Calculated properties

Within r2SCAN, substitutional Lu on the Y site in Y2Zn2In (P4/mbm) (1 in 12) is found to have a substitution energy E_sub of 0.16 eV.
an In2Sn5(100) slab (Immm) (8.4 Å film) was studied in GAM, where its calculated energy band gap equals 0.00 eV.
Within r2SCAN, a neutral Pt vacancy (site 1 of 5) in VMoPt14 (P4/mmm) (32-atom cell) is found to have a mean radial shift ⟨Δr⟩ of the defect's first neighbours (negative if inward) of -0.042 angstrom and a largest displacement of a host atom of 0.064 angstrom.
Ba2SrIrO6 (C2/m) was studied in r2SCAN, where its mean atomic volume equals 15.8 A^3/atom. In experiments on Ba2SrIrO6 (R-3m), the volume is 15.63 Å³/atom (298 K, diffraction).